Calculated properties

At the WC level, Nb₅Zn (space group P4/mmm) (lattice fixed to that of Zr₅Zn) (remark: doubtful: a control may not isolate what it is meant to, or may not be quite as described) shows a density of electronic states g(E) within roughly 0.2 eV on either side of the Fermi level of 1.446 states/eV per atom. At the r2SCAN+rVV10 level, PtSn₂Te₈Ti (space group Cm) shows a calculated bandgap of 0.0 eV. At the HSE06 level, F₆SbTl₃ (space group R3) shows a volume per atom of 21 A^3/atom. According to r2SCAN, Mo4Cu3 (space group Fmmm) (+3.6% uniaxial strain along [001]) has a density of electronic states g(E) within roughly 0.2 eV on either side of the Fermi level of 0.628 states/eV per atom, a strain energy per atom of 7.769 meV atom⁻¹ and an axial stress under uniaxial loading (tensile positive) of 4.961 GPa. At the GW (G0W0 from r2SCAN) level, Al₂LaO₆Sc (space group P3̄m1) (ε = +1.5% along [112̄0], all other strain components zero) shows a calculated smallest direct gap of 5.626 eV and a median of the energy distribution of optical transitions of 11.20 eV. At the RPA@PBEsol level, NiCuAl2 (space group P4/mmm) (remark: doubtful: it includes the strain energy of another functional's geometry) shows a formation energy per atom of -0.4 eV atom⁻¹. According to PBEsol, Cd₂Pb₃VZn (space group C2/m) (lattice fixed to that of VZnCd₂Ga₃) has an avg. NN distance rNN of 2.680 angstrom and an average nearest-neighbor distance at the 10-coordinate Pb site of 2.768 angstrom. According to PBEsol, Y2HfCu6 (space group P6/mmm) has a lowest zone-centre optic mode frequency (negative when imaginary) of 78.40 cm⁻¹. According to PET-OMAD-S (machine-learned potential), niobium gallium carbide MAX phase (+1% [0001] uniaxial strain) has a volume per atom of 14 A^3/atom. According to r2SCAN, InAlPBi (space group P3m1) has a Voigt–Reuss–Hill shear modulus of 27.59 GPa, a polycrystalline Young's modulus (Hill) of 70.73 GPa, an elastic stiffness constant C11 of 94.52 GPa, an elastic stiffness constant C12 of 39.02 GPa, an elastic stiffness constant C13 of 25.69 GPa and an elastic stiffness constant C33 of 116.6 GPa. At the PBEsol level, Ga₅Mn₂ (space group P4/mbm) (+3.6% (110) biaxial strain, out-of-plane dimension fixed) (remark: doubtful) shows a strain energy per atom of 30.21 meV atom⁻¹. According to PBEsol, MnPd2Co (space group I4/mmm) has a bulk modulus B0 of 181 GPa. At the HISS level, AlIrLiTa (space group F4̄3m) shows an electron band mass of 0.35 m_0. According to MACE-MPA-0 (machine-learned potential), Au₂BiInPt (space group P3m1) has a lowest zone-centre optic mode frequency (negative when imaginary) of 12.49 cm⁻¹. According to TM, Hf2MoSe3Te3 (space group P3m1) has a calculated bandgap of 0.0 eV. According to PBEsol, matlockite-type BaBrF has a lowest zone-centre optic mode frequency (negative when imaginary) of 73.28 cm⁻¹, an average high-frequency dielectric constant of 3.360, a n∞ (orientational average) of 1.833 and a ne − no of -0.024. As measured, it has a refractive index of 1.738 (powder, at 589 nm, in the basal plane, grain immersion in white light).